{"formula": "triclinic Fe2ScSnO6", "sg": "P1, No. 1", "xc": "r²SCAN+U and HSE06", "remark": "signs depend on the cell's orientation", "piezoelectric stress coefficient (e31) [C/m²]": 0.39, "piezoelectric stress coefficient (e32) [C/m²]": 0.23, "piezoelectric stress coefficient (e33) [C/m²]": 0.30, "piezoelectric stress coefficient (e34) [C/m²]": -0.07, "piezoelectric stress coefficient (e35) [C/m²]": 0.21, "piezoelectric stress coefficient (e36) [C/m²]": -0.03}
{"formula": "monoclinic Zn3SeS2", "sg": "Cc, No. 9", "case": "T = 600 K", "xc": "r2SCAN meta-GGA", "lattice thermal conductivity [W/(m K)]": 7.8, "isotopically pure lattice thermal conductivity [W/(m K)]": 7.9, "lattice thermal conductivity in 100 nm grains [W/(m K)]": 3.9, "lattice thermal diffusivity [mm²/s]": 4.0, "isochoric heat capacity [MJ/(m³ K)]": 1.97, "heat capacity weighted anharmonic linewidth percent of frequency": 3.6}
{"formula": "NbBO4", "sg": "I41/amd", "case": "at 600 K", "xc": "r2SCAN meta-GGA", "lattice thermal conductivity within one 100 nm grain (a) [W/(m K)]": 9.9, "lattice thermal conductivity within one 100 nm grain (b) [W/(m K)]": 9.9, "lattice thermal conductivity within one 100 nm grain (c) [W/(m K)]": 12}
{"formula": "SrZnO2", "sg": "Pnma", "xc": "r2SCAN meta-GGA", "mean linear thermal expansion at 300 K [ppm/K]": 11.3, "mean linear thermal expansion from 300 to 1000 K [ppm/K]": 12.6, "fully quasi harmonic thermal expansion at 300 K [ppm/K]": 11.8, "mean Gruneisen parameter at 300 K": 1.35, "thermal pressure at 300 K [MPa/K]": 3.4, "zero point swelling [% of volume]": 0.74}
{"formula": "trigonal InGaTeSe", "sg": "P3m1, No. 156", "xc": "r²SCAN+rVV10 and r²SCAN", "strongest infrared line [cm-1]": 174, "strongest infrared line's intensity [km/mol]": 396, "total infrared intensity [km/mol]": 549, "highest polar longitudinal frequency [cm-1]": 252}
{"formula": "InSb-IV", "sg": "Cmcm, No. 63", "xc": "r²SCAN+rVV10", "remark": "without LO-TO splitting", "top optical phonon [cm⁻¹]": 153, "expt.": "InSb (F-43m): highest zone-centre phonon 184.8 cm⁻¹"}
{"formula": "monoclinic GaAl3N4", "sg": "Pm, No. 6", "xc": "r2SCAN meta-GGA", "largest shear thickness coupling k2 [%]": 4.5, "largest clamped film e31f [C/m²]": 0.87, "largest harvesting figure [GPa]": 8.7}
{"formula": "monoclinic ZrSnO4", "sg": "C2/c, No. 15", "xc": "r2SCAN meta-GGA", "highest phonon frequency [cm-1]": 745, "mean phonon frequency [cm-1]": 374, "Debye temperature of the mean phonon frequency [K]": 718, "widest phonon gap [cm-1]": 0, "zero point energy [meV/atom]": 69.6, "isochoric specific heat at 298 K [J/(g K)]": 0.410}
{"formula": "MnP4", "sg": "Cc", "xc": "r2SCAN meta-GGA", "largest shear thickness coupling k2 [%]": 0.0, "largest clamped film e31f [C/m²]": 0.14, "largest harvesting figure [GPa]": 0.1}
{"formula": "monoclinic TaOBr3", "sg": "C2/m, No. 12", "case": "T = 600 K", "xc": "r²SCAN+rVV10", "frequency below which heat is carried (50%) [cm-1]": 114, "frequency below which heat is carried (90%) [cm-1]": 710}
{"formula": "monoclinic AgGeSbO5", "sg": "C2/c, No. 15", "case": "positive charge carriers (holes)", "xc": "r²SCAN+SOC", "remark": "The undoped crystal's own electrons and holes change the coefficient by 10 μV/K or more up to 10¹⁸ per cm³ at 600 K and up to 10²⁰ at 900 K, and the second set's often at heavier doping and lower temperature too. Those values, of which some even have their sign reversed, hang on the gap, and on giving electrons and holes the same relaxation time. r2SCAN usually makes a gap too narrow. HSE06 gives these bands a gap of 2.05 eV; The holes are so heavy that they may hop rather than move in bands, which the calculation assumes", "Seebeck coefficient at 900 K (doping 1e+18 per cm³) [μV/K]": -436, "Seebeck coefficient at 900 K (doping 1e+19 per cm³) [μV/K]": 87, "Seebeck coefficient at 900 K (doping 1e+20 per cm³) [μV/K]": 457, "Seebeck coefficient at 900 K (doping 1e+21 per cm³) [μV/K]": 269}
{"formula": "orthorhombic Y3NbO7", "sg": "C222_1, No. 20", "xc": "r2SCAN meta-GGA", "remark": "signs depend on the cell's orientation", "ions' part of the Pockels coefficient (r63) [pm/V]": -1.15, "ions' part of the Pockels coefficient (r41) [pm/V]": 0.79, "ions' part of the Pockels coefficient (r52) [pm/V]": -0.02}
{"formula": "Mn2FeWO6", "sg": "P1", "xc": "r²SCAN+U", "highest phonon frequency [cm-1]": 791, "highest longitudinal phonon frequency at gamma [cm-1]": 791, "mean phonon frequency [cm-1]": 329, "Debye temperature of the mean phonon frequency [K]": 631, "widest phonon gap [cm-1]": 48, "zero point energy [meV/atom]": 61.2}
{"formula": "orthorhombic BiIn2Se4I", "sg": "Pnma, No. 62", "xc": "r²SCAN+rVV10", "mean on site force constant (Bi) [N/m]": 100, "mean on site force constant (In) [N/m]": 120, "mean on site force constant (Se) [N/m]": 99, "mean on site force constant (I) [N/m]": 57}
{"formula": "triclinic SnV3O8", "sg": "P1, No. 1", "xc": "r²SCAN+U", "isochoric specific heat at 298 K [J/(g K)]": 0.546}
{"formula": "trigonal Bi2Mg4O9", "sg": "P-3c1, No. 165", "case": "conduction-band electrons", "xc": "HSE06+SOC", "highest power factor over relaxation time (300 K) [×10¹⁰ W/(m K² s)]": 2.4, "highest power factor over relaxation time (600 K) [×10¹⁰ W/(m K² s)]": 6.7, "highest power factor over relaxation time (900 K) [×10¹⁰ W/(m K² s)]": 12}